DFT results

Crystal	Space group	System	Functional	Mean atomic volume [Å3/atom]	lab value
TiCrC2	R-3m	-	GGA-PBEsol	8.9	-
alpha-PbO2-type germanium dioxide	-	-	GGA-PBE	9.5	GeO2 (P42/mnm): volume = 9.26 Å³/atom (diffraction)
MgZnGe2O6	R3	-	rigid-ion Morse (force field)	9.8	-
orthorhombic Al₇Cu	Cmmm	-	EAM (force field)	16.0	-
CdSnO2	P4/nmm	-	GGA-PBE	21.0	-
CdSbAlS4	I-4	at 6 GPa	GGA-PBE	22.2	-
tetragonal Ba₂O₆PbSn	P4/mmm	P4/mmm ordering, 67% unlike pairs	GGA-PBE	15.5	-
orthorhombic zirconium titanate (ZrTiO₄)	Pmn2₁	(001)-plane biaxial strain: -2%	PET-MAD-S 1.6 (machine-learned potential)	18.5	-
cubic Cu₂Ni	Fm3̄m	-	GGA-PBE	13.9	-
rhombohedral PbTe₂Zn	R3̄m	-	GGA-PBE	29.7	-
In3ScN4	Pc	-	r²SCAN	15.3	-
hexagonal indium monotelluride (InTe)	P6₃/mmc	-	PET-OMAD-S+D3(BJ) (machine-learned potential)	32.9	InTe (Fm-3m): volume = 29.22 Å³/atom (diffraction)